alpha-boron suboxide, -2% biaxial strain in the (0001) plane / DFT-PBEsol / CBM effective mass 0.33 mₑ
L12 Pt3Sn, +2% biaxial strain in the (001) plane, other dimensions held / PET-MAD-S 1.6 (machine-learned potential) / energy difference ΔE with respect to the unstrained lattice 13.81 meV/atom / average in-plane normal stress (+ tensile, − compressive) 6.492 GPa
zinc-blende GaAs (F-43m), +3% uniaxial strain along [001], other dimensions held / GLLB-SC / CBM effective mass 0.03 mₑ; vs observed: unstrained GaAs (F-43m): electron mass 0.07 m_e (band edge)
cubic perovskite cesium germanium tribromide, on the lattice of CsCdBr3 / DFT-PBE / calculated bandgap energy 0.78 eV
tetragonal TiWAl6 (P4/mmm, No. 123) / SevenNet-l3i5 (machine-learned potential) / bulk modulus 129 GPa
Na4H3I (Pm-3m) / DFT-PBEsol (remark: doubtful: the cell and its end members may not have kept one structure) / ΔH_mix relative to NaI (Fm-3m) and NaH (Fm-3m) 214.3 meV/atom
zinc-blende AlP (F-43m) / DFT-PBE / V/N 20.9 Å³ per atom
MoGeSi (Fdd2) / revPBE (remark: doubtful: it includes the strain energy of another functional's geometry) / enthalpy of formation -0.17 eV per atom
trigonal CaMg2Sb2 (P-3m1, No. 164) / GLLB-SC / hole eff. mass (directional harmonic avg.) 0.265 mₑ
tetragonal Hf2AlNbN4 (I-4m2, No. 119) / SevenNet-l3i5 (machine-learned potential) / stiffness matrix element C44 50.13 GPa / VRH Poisson's ratio 0.355 / vL (polycrystal) 6.177 km s⁻¹ / polycrystalline transverse sound velocity 2.926 km s⁻¹ / θD from the mean sound velocity 440.9 K
fluorite-type platinum dialuminide (Fm-3m, No. 225), +3% biaxial strain in the (110) plane / DFT-r2SCAN / electron-phonon coupling parameter 0.472 / mean free path of electrons at room temperature 12.14 nm
face-centered cubic palladium / DFT-r2SCAN / electron-phonon resistivity at 300 K 9.7 μΩ-cm; vs observed: resistivity 10.7 μΩ cm (99.9% purity)
hexagonal hafnium diboride, +4.5% shear strain between [1-100] and [11-20] / DFT-PBEsol / density of states within about 0.2 eV of the Fermi energy 0.096 states/eV per atom / direction-averaged ωp 4.608 eV / orientationally averaged ρλ figure of merit 22.46 10⁻¹⁶ Ω m² / energy difference ΔE with respect to the unstrained lattice 16.92 meV/atom / shear stress component 12.45 GPa
tetragonal CdZnTe2 (P-4m2, No. 115) / DFT-PBEsol / stiffness matrix element C13 37.98 GPa / stiffness matrix element C33 61.69 GPa / stiffness matrix element C44 24.67 GPa / VRH Poisson's ratio 0.324 / vL (polycrystal) 3.466 km s⁻¹ / polycrystalline transverse sound velocity 1.770 km s⁻¹
Ti (P6/mmm), at 12 GPa / DFT-PBEsol (remark: without LO-TO splitting) / ω_max(Γ) 243 cm-1
monoclinic silicon dioxide (Cc, No. 9), at 3 GPa / DFT-PBEsol / bulk modulus 33 GPa; vs observed: SiO2 (rutile type, P42/mnm) at ambient pressure: bulk modulus 313 GPa (single crystal, single-crystal XRD compression)